First-principles data

crystal & symmetry & case & theory & remark & result & experiment \\
\hline
orthorhombic silicon diselenide & No. 72 & at 6 GPa & TASK & - & calculated minimum direct energy gap 2.873 eV & - \\
Sr5Bi2OS & P4/mmm & - & SevenNet-0 (machine-learned potential) & without LO-TO splitting & highest-frequency Γ mode without LO–TO splitting 298 cm⁻¹ & - \\
rhombohedral copper chromium telluride CuCrTe$_{2}$ & No. 166 & at 4 GPa & PBEsol & - & change in cell volume -10.72 % & - \\
hexagonal Nb$_{4}$ZnC$_{2}$As & No. 187 & biaxially strained by +1.5% in the (0001) plane & MS-B86bl & - & DOS within ~0.2 eV of E$_{F}$ 0.346 states/eV per atom & - \\
orthorhombic intermetallic UAu$_{2}$ & No. 65 & biaxially strained by +1% in the (001) plane & HSE06 & - & DOS within ~0.4 eV of E$_{F}$ 0.592 states/eV per atom; E$_{strained}$ − E$_{unstrained}$ 3.490 meV/atom; mean in-plane stress σ$_{∥}$ (positive = tensile) 2.681 GPa & - \\
monoclinic Pb$_{2}$Zn$_{2}$Se$_{3}$Te & No. 5 & - & PBEsol & - & mass density 6.202 g/cm^3; average nearest-neighbour interatomic distance 2.579 Å; cell length a 12.71 Å; lattice parameter b 6.344 Å; length of lattice vector c 6.691 Å; β (conventional cell) 115.5 deg & - \\
rhombohedral GeBr$_{3}$ & No. 148 & - & HSE06+D3 & doubtful & harmonic average of the effective mass of holes over crystal directions 2.234 m0 & - \\
zinc-blende magnesium telluride & - & - & MACE-MPA-0 (machine-learned potential) & - & longitudinal wave velocity of the polycrystalline aggregate 3.736 km s⁻¹; S-wave velocity of the polycrystalline material 1.772 km s⁻¹; elastic Debye temperature θ$_{D}$ 183.0 K & - \\
rhombohedral magnesium titanium chloride MgTiCl$_{6}$ & No. 148 & - & LDA & - & calculated band gap 1.79 eV & - \\
tetragonal intermetallic Sr$_{2}$PtAuGa$_{12}$ & No. 139 & - & HSE06 & - & DOS within ~0.4 eV of E$_{F}$ 0.236 states/eV per atom & - \\
triclinic C$_{14}$H$_{12}$Cl$_{6}$Si$_{2}$ & No. 2 & biaxially strained by +1% in the (001) plane & rVV10 & doubtful & harmonic average of the effective mass of holes over crystal directions 6.592 m0 & - \\
monoclinic intermetallic PdNi$_{2}$AuIn$_{6}$ & No. 6 & - & PBEsol & - & volume 19.0 Å³/atom & - \\
Te & Pm-3m & at 1.5 GPa & HSE06 & - & volume 30.7 Å³/atom & Te (P3121) at ambient pressure: volume = 34.00 Å³/atom (diffraction) \\
monoclinic potassium gold copper selenide K$_{2}$AuCuSe$_{2}$ & No. 12 & - & LDA & - & E$_{form}$ -0.61 eV/atom & - \\
trigonal Ga$_{2}$Al$_{4}$P$_{5}$As & No. 156 & biaxially strained by -3% in the (0001) plane & GFN1-xTB (tight binding) & - & volume 20.9 Å³/atom & - \\
α-GaAgO$_{2}$ & No. 166 & - & RPA@r2SCAN & - & E$_{form}$ -1.43 eV/atom & - \\